First-principles data

## ordered Ga₀.₄Al₀.₆P in Cm
GFN1-xTB (tight binding) results
volume: 21.8 Å³ per atom

## Al₂CoRh in P4/mmm, P4/mmm-type order, 67% pairs of dissimilar atoms
r2SCAN results
remark: doubtful: it includes the strain energy of another functional's geometry
formation energy: -0.86 eV per atom

## SnMgCu₂STe₃ in Cm
r2SCAN results
remark: doubtful
electron effective mass: 0.10 electron masses

## ruthenium tetraphosphide in C222₁
WC results
calculated smallest direct gap: 1.224 eV
experiment: RuP4 (r, CdP4 type, P21/c): band gap 0.38 eV (powder, 300 to 500 K, thermal gap, twice the resistivity activation energy, resistivity vs temperature)

## MoLa₆O₁₂ in R3̄
PBEsol results
formation energy: -3.24 eV per atom

## C4H12Cl2PtS2 in P21/c, at 1.5 GPa
vdW-DF-C09 results
remark: doubtful
electron effective mass: 1.51 electron masses

## CoMn₄Hf₅ in P4/mmm
HSE06 results
remark: doubtful: it relaxed to a cell whose proportions differ from the given one's by over 8%
density of states within about 0.2 eV of the Fermi level: 0.426 states/eV per atom
spin polarisation near the Fermi level: 4.46 %
largest spin moment on one atom: 4.287 μB

## In₂Ag₈Sb in C2/m
PBEsol results
lattice constant a: 7.607 Å
lattice constant b: 14.21 Å
lattice constant c: 5.023 Å
density: 9.571 g/cm³
mean distance to the nearest neighbour: 2.750 Å
β of the conventional cell: 129.1 °

## SnTiPtSe6 in P312
N12-SX results
calculated band gap: 0.83 eV

## Zn₂MgBa in R3m, -2% [0001] uniaxial strain
PBEsol results
volume: 26.1 Å³ per atom

## Mn2Fe3Pt3 in R3m, at 6 GPa
PBEsol results
change in volume: -2.883 %

## MgCdHg2Se4 in P4mm
PET-MAD-S 1.6 (machine-learned potential) results
elastic constant C44: 23.46 GPa
Poisson's ratio (Hill average): 0.306
longitudinal speed of sound in a polycrystal: 3.518 km/s
transverse speed of sound in a polycrystal: 1.859 km/s
elastic Debye temperature: 217.1 K

## D022-MgAl3 in I4/mmm
PBEsol results
bulk modulus: 69 GPa

## Zn₃Hg₂S₃Te₂ in R3m
r²SCAN+rVV10 results
volume: 25.3 Å³ per atom

## RbAlSe2O8 in P-3m1, at 4 GPa
mBJ results
calculated smallest direct gap: 5.476 eV

## PdCr₂Te₆ in P3̄1m
optB88-vdW results
magnetic moment: 0.56 μB per atom

## NbNaRb₂O₄ in I4̄2m
SevenNet-0+D3(BJ) (machine-learned potential) results
formation energy: -2.14 eV per atom

## Li3AsSSe3 in Cc
r2SCAN results
density: 3.923 g/cm³
mean distance to the nearest neighbour: 2.459 Å
lattice constant a: 8.824 Å
lattice constant b: 6.654 Å
lattice constant c: 10.52 Å
β of the conventional cell: 90.11 °

## AlBaBO₃F₂ in P6₃/m, under an applied pressure of 12 GPa
AM05 results
calculated band gap: 7.14 eV
experiment: AlBaBO3F2 (P-62c) at ambient pressure: optical gap 7.52 eV (UV absorption edge)

## CI3F in Pnma, at 3 GPa
r²SCAN+D3(BJ) results
remark: doubtful
hole mass (harmonic mean over directions): 0.873 m_e

## SrHfSn2O6 in F-43m
HSE06 results
calculated band gap: 3.91 eV

## GaFeMnW in P4₂22
r2SCAN results
density: 12.09 g/cm³
mean distance to the nearest neighbour: 2.522 Å
lattice constant a: 5.855 Å
lattice constant c: 5.838 Å

## ScTaFeGe2 in C2/m, on the lattice of ScZrFeGe2
HSE06 results
density of states within about 0.2 eV of the Fermi level: 0.220 states/eV per atom

## PtNO₂F₆ in Cmmm, +0.8% [010] uniaxial strain
LDA results
density of states within about 0.2 eV of the Fermi level: 0.730 states/eV per atom
spin polarisation near the Fermi level: -55.65 %
largest spin moment on one atom: 0.418 μB

## scandium oxybromide in C2/m
r²SCAN+D3(BJ) results
electron effective mass: 2.62 electron masses

## Mg₂GeSiN₄ in I4̄
r2SCAN results
remark: doubtful
hole mass (harmonic mean over directions): 1.401 m_e

## Co₃Cr in Pm3̄m
BEEF-vdW results
bulk modulus: 251 GPa

## PtMoTa₂ in P4/mmm
MACE-MPA-0 (machine-learned potential) results
bulk modulus: 239 GPa

## Mg2SiGeP2As2 in P1, P1 order with 50% unlike pairs
PBEsol+D3(BJ) results
calculated band gap: 1.18 eV

## thortveitite-type indium disilicate, under biaxial strain of -4.5% in the (010) plane, other dimensions fixed
HSE06 results
calculated smallest direct gap: 5.438 eV
energy relative to the unstrained cell: 68.95 meV/atom
mean in-plane stress, positive in tension: -21.93 GPa

## FeMgLiO₃ in Imm2, +0.75% [001] uniaxial strain
PBEsol results
remark: doubtful: it relaxed to a cell whose proportions differ from the given one's by over 8%
volume: 9.0 Å³ per atom

## Co₂PdPt₂Mn in P4mm
rVV10 results
calculated band gap: 0.00 eV